* RbPrCdTe3 [No. 63]: r2SCAN+rVV10 theoretical density 5.40 g/cm³, energy relative to competing phases 0 meV per atom
* La5Ge6 (111) surface [No. 65]: r2SCAN surface energy per unit area 0.75 J/m^2
* Gd2BiN [P4/nmm]: r2SCAN (remark: the magnetic order is undecided) maximum local magnetic moment 6.92 μB, magnetic polarization J 1.69 T, spin polarization ratio at the Fermi energy (absolute value) 100 %, lowest energy among non-FM spin configurations, referenced to FM 1 meV per magnetic atom
* CaZnSeS [No. 156]: HSE06 calculated minimum direct energy gap 2.60 eV, calculated fundamental gap including spin–orbit effects 2.47 eV, theoretical density 3.30 g/cm³, energy relative to competing phases 195 meV per atom
* TiFe6Ge6 (10-11) surface [No. 191]: r2SCAN work function Φ 4.61 eV
* Bi2PdO4 [P4/ncc]: r2SCAN mean atomic volume 15.9 Å³ per atom [experimental value: volume 15.68 Å³/atom (diffraction)]
* K3Hg8In3 [Immm], (114) surface: r2SCAN+rVV10 work function Φ 3.38 eV
* Al32Si15CTe16 [No. 81]: HSEsol magnetization M 0.00 Bohr magnetons per atom
* V6AuSi [No. 200]: r2SCAN+rVV10 heat of formation -0.29 eV/atom
* Li2BaSi [No. 59]: r2SCAN+rVV10 shear modulus of elasticity 17 GPa, E 42 GPa
* NdRh2GeSi (001) surface [No. 123], slab: large: r2SCAN energy of adsorption of CO (r²SCAN meta-GGA) -1.454 eV
* Mg3WN4 [Pmn21]: r2SCAN ε_static (point-charge screening) 8.8